DFT results

HSE06 gives barium neodymium aluminum oxide (Ba$_{2}$NdAlO$_{5}$) in P2$_{1}$ (remark: 4f levels left out) a calculated direct band gap of 5.33 eV.
HSE06 predicts that C$_{15}$H$_{11}$FO in Cc has a calculated direct band gap of 3.28 eV and a calculated E$_{gap}$ with SO coupling of 3.28 eV.
r2SCAN+rVV10 gives C$_{7}$H$_{5}$BrClNO$_{2}$ in P1 a calculated direct band gap of 3.56 eV.
HSE06 gives CH$_{6}$MnN$_{10}$ in P2$_{1}$/c a calculated direct band gap of 4.15 eV.
HSE06 predicts that neptunium tin fluoride (NpSn$_{2}$F$_{8}$) in C2/m has a calculated direct band gap of 3.31 eV.
HSE06 predicts that La$_{9}$Sb$_{16}$Br$_{3}$ in P6$_{3}$/m has a calculated direct band gap of 0.42 eV.
r2SCAN gives strontium calcium mercury fluoride (SrCa$_{2}$HgF$_{8}$) in Pmmm a calculated direct band gap of 3.88 eV and a calculated E$_{gap}$ with SO coupling of 3.69 eV.
HSE06 gives CsLaTeBr$_{2}$ in Cmcm a calculated direct band gap of 1.83 eV, a calculated E$_{gap}$ with SO coupling of 1.53 eV and a calculated smallest direct gap including spin–orbit coupling (SOC) of 1.53 eV.
r2SCAN+U predicts that protactinium vanadium oxide (PaV$_{3}$O$_{6}$) in R3 has a calculated direct band gap of 0.63 eV and a calculated E$_{gap}$ with SO coupling of 0.63 eV.
HSE06 predicts that nickel platinum iridium oxide (NiPtIrO$_{6}$) in P-31c has a calculated direct band gap of 0.55 eV.
HSE06 gives lithium cerium yttrium fluoride (Li$_{2}$CeYF$_{8}$) in I-4 a calculated direct band gap of 4.87 eV.
HSE06 gives CdZn$_{4}$Te$_{4}$Se in Imm2 a calculated direct band gap of 2.03 eV, a calculated E$_{gap}$ with SO coupling of 1.77 eV and a calculated smallest direct gap including spin–orbit coupling (SOC) of 1.77 eV.
HSE06 gives calcium tin bromide (CaSn$_{3}$Br$_{8}$) in R-3m a calculated direct band gap of 3.15 eV, a calculated E$_{gap}$ with SO coupling of 2.95 eV and a calculated smallest direct gap including spin–orbit coupling (SOC) of 3.08 eV.
HSE06 predicts that cesium mercury iodide (Cs$_{2}$HgI$_{4}$) in P2$_{1}$/m has a calculated direct band gap of 2.82 eV, a calculated E$_{gap}$ with SO coupling of 2.61 eV and a calculated smallest direct gap including spin–orbit coupling (SOC) of 2.61 eV.
r2SCAN+rVV10 predicts that CsTlSiTeSe$_{2}$ in C2/m has a calculated direct band gap of 1.59 eV and a calculated E$_{gap}$ with SO coupling of 1.44 eV.
GW (G₀W₀@r2SCAN) predicts that AuBS2 in C2/c has a calculated direct band gap of 3.04 eV, a renormalisation factor Z at the valence-band maximum of 0.78, a quasiparticle weight at the conduction band minimum of 0.80, a calculated E$_{gap}$ with SO coupling of 2.57 eV and a calculated smallest direct gap including spin–orbit coupling (SOC) of 2.93 eV.
r2SCAN+U+rVV10 gives Mn$_{2}$SiO$_{3}$(OH)$_{2}$·H$_{2}$O in Pca2$_{1}$ a calculated direct band gap of 2.91 eV.
HSE06 predicts that Ni2MnGeO6 in R3 has a calculated direct band gap of 2.79 eV.
HSE06 gives BaSmCuSe$_{2}$S in Cmcm (remark: 4f levels left out) a calculated direct band gap of 2.15 eV.
r2SCAN+rVV10 predicts that Ag5GaBr8 in I-4m2 has a calculated direct band gap of 2.06 eV.
HSE06 gives TaP$_{4}$S$_{5}$Cl$_{5}$ in P-1 a calculated direct band gap of 2.88 eV, a calculated E$_{gap}$ with SO coupling of 2.83 eV and a calculated smallest direct gap including spin–orbit coupling (SOC) of 2.83 eV.
HSE06 gives potassium bismuth neptunium selenide (K$_{3}$Bi$_{3}$NpSe$_{8}$) in R-3m a calculated direct band gap of 2.16 eV.
HSE06 gives PdC$_{10}$N$_{2}$H$_{10}$Cl$_{2}$ in P-1 a calculated direct band gap of 4.11 eV and a calculated E$_{gap}$ with SO coupling of 4.03 eV.
Experiment gives La3NbO7 (phase not stated) a band gap of 3.9 eV (powder). HSE06 predicts that weberite-type La$_{3}$NbO$_{7}$ in Pnma has a calculated direct band gap of 4.48 eV and a calculated E$_{gap}$ with SO coupling of 4.47 eV.
When AlN (4H, P63mc) is measured, the band gap is 5.9 eV (film, 298 K, approximate value, epitaxial layer on 4H-SiC, reflectance spectra). HSE06 gives 4H-AlN in P63mc a calculated direct band gap of 5.57 eV and a calculated E$_{gap}$ with SO coupling of 5.31 eV.
HSE06 gives francium sodium gadolinium bromide (Fr$_{2}$NaGdBr$_{6}$) in Fm-3m a calculated direct band gap of 5.28 eV and a calculated E$_{gap}$ with SO coupling of 5.04 eV.
HSE06 gives copper tungsten oxide (Cu$_{3}$WO$_{6}$) in Pa-3 a calculated direct band gap of 3.51 eV and a calculated E$_{gap}$ with SO coupling of 3.49 eV.
HSE06 gives C$_{3}$H$_{9}$Cl$_{4}$SSb in C2/c a calculated direct band gap of 3.79 eV, a calculated E$_{gap}$ with SO coupling of 3.64 eV and a calculated smallest direct gap including spin–orbit coupling (SOC) of 3.64 eV.
HSE06 gives Sr$_{2}$SF$_{2}$ in P-3m1 a calculated direct band gap of 4.65 eV and a calculated E$_{gap}$ with SO coupling of 4.59 eV.
As measured, LaF3 (P-3c1) has a band gap of 9.7 eV and an optical gap of 10.1 eV (295 K, synchrotron VUV absorption edge). GW (G₀W₀@r2SCAN) gives trigonal LaF$_{3}$ a calculated direct band gap of 11.91 eV, a renormalisation factor Z at the valence-band maximum of 0.79, a quasiparticle weight at the conduction band minimum of 0.85, a calculated E$_{gap}$ with SO coupling of 11.74 eV and a calculated smallest direct gap including spin–orbit coupling (SOC) of 11.81 eV.
HSE06 predicts that rubidium copper scandium chloride (RbCuScCl$_{6}$) in C2 has a calculated direct band gap of 3.17 eV.
HSE06 gives Rb$_{2}$U$_{3}$O$_{8}$(TeO$_{3}$)$_{2}$ in P-1 a calculated direct band gap of 4.00 eV, a calculated E$_{gap}$ with SO coupling of 3.54 eV and a calculated smallest direct gap including spin–orbit coupling (SOC) of 3.65 eV.